DFT results

| formula | symmetry | case | theory | remark | result | experimental value |
|---|---|---|---|---|---|---|
| Hf2VS2Se4 | P-3m1 | - | r²SCAN+rVV10 | - | volume 22.7 Å³ per atom | - |
| monoclinic Cs2 H1 K1 O8 Te2 | C2/m | - | PBEsol | - | mean electron effective mass 0.59 electron masses | - |
| trigonal Al2 Cu1 Pt3 | P3m1 | - | HSE06 | - | bulk modulus 172 GPa | - |
| tetragonal Co1 Fe3 Mn1 | I4mm | - | MEAM (force field) | - | elastic constant C44 122.3 GPa; Poisson's ratio (Hill average) 0.305; longitudinal speed of sound in a polycrystal 5.976 km/s; transverse speed of sound in a polycrystal 3.165 km/s; elastic Debye temperature 462.8 K | - |
| tetragonal Ac1 In1 O1 Te2 | P4/nmm | - | MACE-MPA-0 (machine-learned potential) | without LO-TO splitting | highest zone-center phonon frequency 392 cm⁻¹ | - |
| Pb3O4 | Pbam | +0.5% biaxial strain in the (001) plane | r2SCAN | - | volume 17.2 Å³ per atom | unstrained Pb3O4 (P42/mbc): volume 18.20 Å³/atom (293 K, diffraction) |
| Ga4Bi3N | Pm-3m | - | PET-OMat-S (machine-learned potential) | without LO-TO splitting | highest zone-center phonon frequency 158 cm⁻¹ | - |
| triclinic Mo1 S8 Sr1 W5 | P1 | under 5 GPa pressure | SCAN+rVV10 | - | density of states within about 0.4 eV of the Fermi level 0.436 states/eV per atom | - |